Computed values

Compound; Symmetry; Case; Functional; Remark; Theoretical smallest direct gap [eV]; observed
Al₆PAs₃Sb₂; Pmm2; +1.2% uniaxial strain along [010]; HSE06@PBE; -; 1.396; -
tetragonal CsAuI3; I4/mmm; -1.2% biaxial strain in the (100) plane; r2SCAN meta-GGA; -; 0.849; unstrained CsAuI3 (distorted perovskite, I4/mmm): optical gap 1.31 eV (optical reflectivity)
Ga2LuAlO6; R3; -2% uniaxial strain along [0001]; r2SCAN meta-GGA; -; 4.032; -
cubic perovskite CdCsF₃; -; +2% biaxial strain in the (001) plane; revPBE; -; 4.466; -
SnGeSi₄N₈; Pm; +1.2% uniaxial strain along [100]; HSE06@PBE; -; 4.088; -
BN; F4̄3m; -1% biaxial strain in the (001) plane; HSE06@PBE; -; 10.55; BN (hexagonal (h-BN), P63/mmc): smallest direct gap 6.4 eV (film, 300 K, photocurrent spectroscopy)
AlInYN₃; I4mm; on the lattice of YInGaN3; mBJ; -; 1.589; -
AlScN₂; P3m1; at 3 GPa; HSE03; -; 4.306; -
Zn₄PbSe₅; R3m; -; AM05; -; 1.179; -
wurtzite ZnS; P63mc; -; PBEsol+D3(BJ); -; 1.937; band gap 3.91 eV (2H, 2 K, gap at Gamma)
monoclinic WO₃; P2₁/c; -; HSE06@PBE; -; 2.959; smallest direct gap 3.5 eV (direct optical gap, photoelectrochemical)
rutile HfO₂; -; -; WC; -; 3.969; HfO2 (phase not stated): smallest direct gap 5.9 eV
FeSr₂H₆; Fm3̄m; -; HSE06 hybrid DFT; -; 3.794; -
MgCdSTe; P3m1; -; GW (G0W0@PBE); -; 1.638; -
MoSTe; R3m; +3.6% biaxial strain in the (0001) plane; PBE+D3(BJ); doubtful: the gap is so narrow that the bands may be crossed or inverted; 1.180; -
Al₂LaRbAs₂; Pm; -; HSE06@PBE; doubtful: the step to a band edge, which was taken from another method's bands, may not hold here; 0.453; -